DFT results

Q: What does PET-MAD (a learned potential that was trained on r2SCAN), at its own relaxed structure and not DFT's give for CsCl-type LuIr?
A: The average volume per atom is 18 Å³ per atom.
In the lab, LuIr (Pm-3m) shows a volume of 18.46 Å³/atom (diffraction).

Q: What does BEEF-vdW give for calcite-type CdCO3?
A: The average volume per atom is 12 Å³ per atom.
Experimentally, it has a volume of 11.39 Å³/atom (diffraction).

Q: What does revTPSS give for K4Ge(P2S6)2 in C2/c?
A: The average volume per atom is 28 Å³ per atom.
Experiment gives K4Ge(P2S6)2 (C2/c) a volume of 25.91 Å³/atom (293 K, diffraction).

Q: What does BEEF-vdW give for orthorhombic Ge1 Ir1 in Pnma?
A: The average volume per atom is 16 Å³ per atom.
Measurements on it find a volume of 15.37 Å³/atom (diffraction).

Task: estimate the HSEsol result for perovskite KZnF3.
Answer: average volume per atom 13 Å³ per atom
When it is measured, the volume is 13.29 Å³/atom (diffraction).

Q: What does vdW-DF-cx give for cubic CaZrO3 in Pm-3m?
A: The average volume per atom is 14 Å³ per atom.
Experimentally, it has a volume of 12.99 Å³/atom (diffraction).

Task: estimate the vdW-DF3-opt2 result for CrOCl in Pmmn.
Answer: average volume per atom 16 Å³ per atom

Task: estimate the vdW-DF2 result for LaRh in Cmcm.
Answer: average volume per atom 26 Å³ per atom

Task: estimate the BLYP result for orthorhombic Ge1 Li2 O3 in Cmc2_1.
Answer: average volume per atom 11 Å³ per atom
Measurements on it find a volume of 10.66 Å³/atom (diffraction).

Task: estimate the AM05 result for hexagonal Laves phase LaOs2.
Answer: average volume per atom 19 Å³ per atom
When LaOs2 (Fd-3m) is measured, the volume is 19.29 Å³/atom (diffraction).

Task: estimate the MS2 result for orthorhombic C2 Lu1 Ni1 in Amm2.
Answer: average volume per atom 11 Å³ per atom

Task: estimate the DFT (PBE) result for CdCl2-type CoCl2 in R-3m.
Answer: average volume per atom 24 Å³ per atom
When CoCl2 (R-3m) is measured, the volume is 21.09 Å³/atom (diffraction).

Q: What does revPBE+D3 give for tetragonal Ag2 K1 S4 Sb1 in I-42m?
A: The average volume per atom is 24 Å³ per atom.
When it is measured, the volume is 25.01 Å³/atom (diffraction).

Task: estimate the r2SCAN meta-GGA result for Bi3O4Cl in C2/c.
Answer: average volume per atom 19 Å³ per atom
Experimentally, it has a volume of 18.66 Å³/atom (293 K, diffraction).

Q: What does vdW-DF3-opt2 give for Re2P in Pnma?
A: The average volume per atom is 14 Å³ per atom.
When Re2P (Pnma) is measured, the volume is 13.62 Å³/atom (diffraction).

Task: estimate the PBE+D3 result for hexagonal Cu1 Dy1 Ge1 in P6_3mc.
Answer: average volume per atom 18 Å³ per atom

Q: What does DFT-LDA give for hexagonal Lu5 Sn3 in P6_3/mcm?
A: The average volume per atom is 24 Å³ per atom.

Task: estimate the r2SCAN meta-GGA result for orthorhombic Cs1 Te3 Tm1 Zn1 in Cmcm.
Answer: average volume per atom 36 Å³ per atom
Experiment gives it a volume of 34.86 Å³/atom (153 K, diffraction).

Q: What does revPBE+D3 give for FeV2O4 in Fd-3m (remark: D3 may have made this false)?
A: The average volume per atom is 10 Å³ per atom.
As measured, FeV2O4 (Fd-3m) has a volume of 10.79 Å³/atom (diffraction).

Task: estimate the LAK result for RhSi in P21/c.
Answer: average volume per atom 14 Å³ per atom
Experimentally, it has a volume of 13.04 Å³/atom (diffraction).

Q: What does rev-vdW-DF2 give for Ta in Im-3m?
A: The average volume per atom is 18 Å³ per atom.
In experiments on Ta (Im-3m), the volume is 18.06 Å³/atom (diffraction).

Q: What does DFT (PBE) give for monoclinic K2 O4 W1 in C2/m?
A: The average volume per atom is 19 Å³ per atom.
Experimentally, K2 O4 W1 (C2/m) has a volume of 18.36 Å³/atom (diffraction).

Task: estimate the optB88-vdW result for orthorhombic S3 Sn1 Zr1 in Pnma.
Answer: average volume per atom 24 Å³ per atom
Measurements on it find a volume of 23.63 Å³/atom (295 K, diffraction).

Q: What does r2SCAN meta-GGA give for skutterudite RhSb3?
A: The average volume per atom is 25 Å³ per atom.
Experimentally, it has a volume of 24.59 Å³/atom (diffraction).